{"compound": "half-Heusler LiInSn", "space_group": "F-43m", "method": "r²SCAN", "cell volume per atom [Å3/atom]": 25.2, "observed": "volume = 24.80 Å³/atom (diffraction)"}
{"compound": "alpha-zirconium", "space_group": "P63/mmc", "method": "PBEsol", "cell volume per atom [Å3/atom]": 22.5, "observed": "volume = 23.28 Å³/atom (diffraction)"}
{"compound": "ordered Ga0.5Al0.5N", "space_group": "R3m", "system": "+1.6% biaxial strain in the (0001) plane", "method": "PET-MAD-S 1.6 (machine-learned potential)", "cell volume per atom [Å3/atom]": 11.2}
{"compound": "carbon", "space_group": "Fd-3m", "system": "at 15 GPa", "method": "r²SCAN", "cell volume per atom [Å3/atom]": 5.5, "observed": "C (Fd-3m) at ambient pressure: volume = 5.67 Å³/atom (diffraction)"}
{"compound": "Mg2Si", "space_group": "Fm-3m", "system": "-2.4% uniaxial strain along [111]", "method": "rSCAN", "cell volume per atom [Å3/atom]": 20.7, "observed": "unstrained Mg2Si (Fm-3m): volume = 21.22 Å³/atom (diffraction)"}
{"compound": "ordered Sc0.5Al0.5N", "space_group": "R-3m", "method": "PBEsol", "cell volume per atom [Å3/atom]": 9.7}
{"compound": "O3 S1 Zn4", "space_group": "P-43m", "method": "PBEsol", "cell volume per atom [Å3/atom]": 13.4}
{"compound": "Mg1 Pb1 S2", "space_group": "P4/mmm", "method": "PBEsol", "cell volume per atom [Å3/atom]": 22.2}
{"compound": "T2-MgAl2C2", "system": "at 8 GPa", "method": "PBE", "cell volume per atom [Å3/atom]": 11.0, "observed": "MgAl2C2 (P-3m1) at ambient pressure: volume = 11.49 Å³/atom (298 K, diffraction)"}
{"compound": "C2 Hf1 Ta1 V1", "space_group": "R3m", "method": "PBEsol", "cell volume per atom [Å3/atom]": 12.2}
{"compound": "antifluorite Li2Te", "space_group": "Fm-3m", "method": "optB88-vdW", "cell volume per atom [Å3/atom]": 23.5, "observed": "volume = 22.93 Å³/atom (diffraction)"}
{"compound": "fluorite-type nickel disilicide", "system": "at 4 GPa", "method": "PBE", "cell volume per atom [Å3/atom]": 13.1, "observed": "NiSi2 (Fm-3m) at ambient pressure: volume = 13.17 Å³/atom (diffraction)"}
{"compound": "rhombohedral BaTiO3", "space_group": "R3m", "system": "+1% biaxial strain in the (0001) plane", "method": "r²SCAN", "cell volume per atom [Å3/atom]": 13.2, "observed": "unstrained BaTiO3 (R3m): volume = 12.83 Å³/atom (diffraction)"}
{"compound": "B1 lead(II) sulfide", "system": "at 1.5 GPa", "method": "r²SCAN", "cell volume per atom [Å3/atom]": 26.0, "observed": "PbS (Fm-3m) at ambient pressure: volume = 26.06 Å³/atom (250 K, diffraction)"}
{"compound": "CsCl-type ruthenium monosilicide", "space_group": "Pm-3m", "method": "PET-OMAD-S (machine-learned potential)", "cell volume per atom [Å3/atom]": 12.3}
{"compound": "antiperovskite Ti3InC", "method": "r²SCAN", "cell volume per atom [Å3/atom]": 15.2}
{"compound": "NaCl-type tin arsenide", "method": "r²SCAN", "cell volume per atom [Å3/atom]": 23.8}
{"compound": "C3 Ta2 V1", "space_group": "P-3m1", "method": "LAK", "cell volume per atom [Å3/atom]": 10.7}
{"compound": "CsI", "space_group": "Fm-3m", "method": "PET-OMAD-S (machine-learned potential)", "cell volume per atom [Å3/atom]": 55.5, "observed": "CsI (Pm-3m): volume = 47.62 Å³/atom (diffraction)"}
{"compound": "ordered Si0.5Sn0.5", "space_group": "R-3m", "method": "RPBE", "cell volume per atom [Å3/atom]": 28.5}
{"compound": "CaC2-type barium peroxide", "system": "+1.2% biaxial strain in the (001) plane", "method": "PBE", "cell volume per atom [Å3/atom]": 17.5, "observed": "unstrained BaO2 (I4/mmm): volume = 16.33 Å³/atom (diffraction)"}
{"compound": "K1 P1 Zn1", "space_group": "P-6m2", "method": "AM05", "cell volume per atom [Å3/atom]": 23.9, "observed": "K1 P1 Zn1 (P63/mmc): volume = 24.48 Å³/atom (diffraction)"}
{"compound": "Al3 Pt2", "space_group": "P-3m1", "method": "PBEsol", "cell volume per atom [Å3/atom]": 15.9}
{"compound": "Cr3Mo", "space_group": "Fm-3m", "method": "LAK", "cell volume per atom [Å3/atom]": 13.0}